formula & space group & theory & shear modulus [GPa] & Young's modulus [GPa] & experiment \\
\hline
Hf-Mo-Re compound Hf$_{2}$MoRe & Fm-3m, cubic & r2SCAN & 50 & 137 & - \\
WMoO4 & I41md & r2SCAN+U & 97 & 254 & - \\
BeTiBO$_{4}$ & Pnma, orthorhombic & r2SCAN & 96 & 250 & - \\
Hg2CdZnSeS3 & P21 & r2SCAN+rVV10 & 17 & 48 & - \\
strontium lead zirconium oxide (Sr$_{2}$PbZr$_{3}$O$_{9}$) & Pnma, orthorhombic & r2SCAN & 80 & 202 & - \\
Cu$_{3}$InTe$_{2}$I$_{2}$ & P-4m2, tetragonal & r2SCAN & 18 & 49 & - \\
scandium selenide (Sc$_{2}$Se$_{3}$) & Fddd, orthorhombic & r2SCAN & 35 & 86 & - \\
calcium vanadium oxide (CaV$_{4}$O$_{11}$) & C2/m, monoclinic & r2SCAN & 32 & 82 & - \\
lithium lutetium titanium oxide (LiLuTiO$_{4}$) & Pnma, orthorhombic & r2SCAN & 66 & 168 & - \\
Ti-Ta-Re compound Ti$_{2}$TaRe & Fm-3m, cubic & PBEsol & 47 & 130 & - \\
erbium chloride (ErCl$_{3}$) & C2/m, monoclinic & r2SCAN+rVV10 & 7 & 18 & - \\
Ba$_{4}$CaTiNb$_{2}$O$_{12}$ & Fd-3m, cubic & r2SCAN & 86 & 215 & - \\
magnesium zinc nitride (Mg$_{2}$ZnN$_{2}$) & R-3m, rhombohedral & r2SCAN & 43 & 113 & - \\
manganese iridium silicide (MnIrSi$_{3}$) & Pbcn, orthorhombic & PBEsol & 124 & 313 & - \\
Sc$_{2}$PdB$_{3}$C$_{3}$Bi & P-6, hexagonal & r2SCAN & 62 & 157 & - \\
Re-Al compound Re$_{5}$Al$_{3}$ & P4/nmm, tetragonal & r2SCAN & 153 & 385 & - \\
ordered K$_{3}$Ta$_{1.5}$Nb$_{1.5}$O$_{12}$B$_{2}$ & P-62m, hexagonal & r2SCAN & 55 & 146 & - \\
LaAl2N3 & Cmc21 & r2SCAN & 74 & 192 & - \\
SrRuO3 & Pnma & r2SCAN & 78 & 205 & shear modulus 60.1 GPa (sound velocities), Young's modulus 161 GPa (sound velocities) \\
cesium magnesium mercury telluride (Cs$_{2}$MgHg$_{2}$Te$_{4}$) & C2/c, monoclinic & r2SCAN+rVV10 & 9 & 24 & - \\
ZnGaGeN$_{3}$ & P2$_{1}$, monoclinic & r2SCAN & 107 & 270 & - \\
thulium magnesium silver antimonide (TmMgAgSb$_{2}$) & P3m1, trigonal & r2SCAN+rVV10 & 31 & 80 & - \\
lithium rhodium arsenide (LiRh$_{2}$As) & Fm-3m, cubic & r2SCAN & 76 & 201 & - \\
Fe-Ni-Cu compound Fe$_{4}$Ni$_{3}$Cu & I4/mmm, tetragonal & r2SCAN & 83 & 217 & - \\
BPH$_{4}$ & Pmn2$_{1}$, orthorhombic & r2SCAN+rVV10 & 11 & 28 & - \\
Co-Rh-Al compound CoRhAl$_{6}$ & P31m, trigonal & r2SCAN & 73 & 186 & - \\
titanium tantalum nitride (Ti$_{7}$TaN$_{8}$) & Fm-3m, cubic & r2SCAN & 198 & 488 & - \\
Zr-Zn-Al compound Zr$_{3}$Zn$_{4}$Al$_{5}$ & Pmmm, orthorhombic & r2SCAN & 84 & 200 & - \\
CdInPSe & R3m, rhombohedral & r2SCAN & 24 & 64 & - \\
potassium sodium antimonide (K$_{2}$NaSb) & F-43m, cubic & r2SCAN+rVV10 & 10 & 25 & - \\
SiBCP & P3m1, trigonal & r2SCAN & 186 & 421 & - \\
Pt-In compound PtIn & Pm-3m, cubic & r2SCAN+rVV10 & 22 & 64 & - \\